{"compound": "AgMn4O8", "space_group": "R-3m", "system": "+1.6% uniaxial strain along [11-20]", "method": "MACE-MPA-0 (machine-learned potential)", "volume [Å³ per atom]": 13.7}
{"compound": "Sc₂GaN₃", "space_group": "Immm", "method": "DFT-PBEsol", "volume [Å³ per atom]": 10.7}
{"compound": "Ta₃Ru₃Ge₂Si", "space_group": "P6̄", "method": "MACE-MPA-0 (machine-learned potential)", "volume [Å³ per atom]": 15.4}
{"compound": "BaGd", "space_group": "Pm3̄m", "system": "(001) biaxial strain, ε = +1%", "method": "SevenNet-0 (machine-learned potential)", "volume [Å³ per atom]": 45.0}
{"compound": "HfTi₃Si₄", "space_group": "Pm", "system": "+1% uniaxial strain parallel to [010]", "method": "PET-OMat-S (machine-learned potential)", "volume [Å³ per atom]": 15.6}
{"compound": "LaLuV₂O₈", "space_group": "I4̄m2", "method": "PET-MAD-S 1.6 (machine-learned potential)", "volume [Å³ per atom]": 13.9}
{"compound": "LiCa₃MgB₃N₆", "space_group": "R3̄m", "system": "(0001) biaxial strain, ε = +3.6%", "method": "SevenNet-l3i5+D3(BJ) (machine-learned potential)", "volume [Å³ per atom]": 12.2}
{"compound": "B1 vanadium carbide", "system": "at 3 GPa", "experiment": "VC (Fm-3m) at ambient pressure: volume = 9.14 Å³/atom (diffraction)", "method": "DFT-PBEsol", "volume [Å³ per atom]": 8.7}
{"compound": "Mg3ZnS4", "space_group": "Cmmm", "method": "DFT-PBEsol", "volume [Å³ per atom]": 17.0}
{"compound": "Ta₂WSi₆", "space_group": "C222", "method": "PET-OMat-S (machine-learned potential)", "volume [Å³ per atom]": 14.3}
{"compound": "dolomite-type CdMgC₂O₆", "space_group": "R3̄", "experiment": "volume = 10.30 Å³/atom (diffraction)", "method": "MACE-MPA-0 (machine-learned potential)", "volume [Å³ per atom]": 10.7}
{"compound": "Pb₃Ti₂SiO₉", "space_group": "P4/mmm", "system": "at 5 GPa", "method": "DFT-PBEsol", "volume [Å³ per atom]": 11.2}
{"compound": "antiperovskite MgCNi₃", "method": "DFT-PBE", "volume [Å³ per atom]": 11.1}
{"compound": "CdCuAl₄O₈", "space_group": "F4̄3m", "method": "MACE-MPA-0 (machine-learned potential)", "volume [Å³ per atom]": 10.3}
{"compound": "Ni4GeSi", "space_group": "Pmn21", "system": "+1% uniaxial strain along [010]", "method": "DFT-PBEsol", "volume [Å³ per atom]": 11.1}
{"compound": "Sr₃VMnO₈", "space_group": "R3m", "system": "(0001) biaxial strain, ε = +1%", "method": "DFT-PBEsol", "volume [Å³ per atom]": 13.9}
{"compound": "TaTiGe₂", "space_group": "Immm", "method": "MACE-MPA-0 (machine-learned potential)", "volume [Å³ per atom]": 16.5}
{"compound": "39R-silicon carbide", "space_group": "R3m", "system": "(0001) biaxial strain, ε = +4.5%", "experiment": "unstrained SiC (P3m1): volume = 10.33 Å³/atom (diffraction)", "method": "PET-OMAD-S (machine-learned potential)", "volume [Å³ per atom]": 11.2}
{"compound": "ZrSi₂N₄", "space_group": "Pm", "system": "-1.2% uniaxial strain parallel to [010]", "method": "GFN1-xTB (tight binding)", "volume [Å³ per atom]": 12.6}
{"compound": "C15 ScAl₂", "space_group": "Fd3̄m", "system": "(001) biaxial strain, ε = +3%", "method": "DFT-PBEsol", "volume [Å³ per atom]": 18.6}
{"compound": "TaNbO₅", "space_group": "Cm", "system": "(001) biaxial strain, ε = -1.5%", "method": "DFT-PBE", "volume [Å³ per atom]": 18.2}
{"compound": "ZrSi7C8", "space_group": "P3m1", "method": "PET-OMAD-S (machine-learned potential)", "volume [Å³ per atom]": 11.0}
{"compound": "SnGeO₄", "space_group": "F4̄3m", "method": "DFT-PBE", "volume [Å³ per atom]": 25.2}
{"compound": "MnFePt", "space_group": "I4mm", "method": "MACE-MPA-0 (machine-learned potential)", "volume [Å³ per atom]": 13.8}
{"compound": "Ir11Ni", "space_group": "P-6m2", "system": "+1.2% uniaxial strain along [1-100]", "method": "DFT-PBE", "volume [Å³ per atom]": 14.4}
{"compound": "CdZn3S2Se2", "space_group": "Cmm2", "system": "+0.8% biaxial strain in the (100) plane", "method": "PBEsol+D3", "volume [Å³ per atom]": 22.1}
{"compound": "BaMnSb2", "space_group": "I4/mmm", "experiment": "volume = 31.22 Å³/atom (diffraction)", "method": "DFT-PBEsol", "volume [Å³ per atom]": 29.0}
{"compound": "W₂MoS₆", "space_group": "P3m1", "system": "(0001) biaxial strain, ε = -1.5%", "method": "GFN1-xTB (tight binding)", "remark": "doubtful: it relaxed to a cell whose proportions differ from the given one's by over 8%", "volume [Å³ per atom]": 16.6}
{"compound": "cubic MoC", "space_group": "Fm-3m", "method": "DFT-PBEsol", "volume [Å³ per atom]": 10.1}
{"compound": "Al₃N₂P", "space_group": "P3m1", "method": "DFT-PBEsol", "volume [Å³ per atom]": 13.2}
{"compound": "Pb₂HfTiO₆", "space_group": "I4mm", "method": "DFT-PBEsol", "volume [Å³ per atom]": 13.2}
{"compound": "Nb₃Pb", "space_group": "Pm3̄m", "experiment": "Nb3Pb (Pm-3n): volume = 18.96 Å³/atom (diffraction)", "method": "PET-OMAD-S (machine-learned potential)", "volume [Å³ per atom]": 18.7}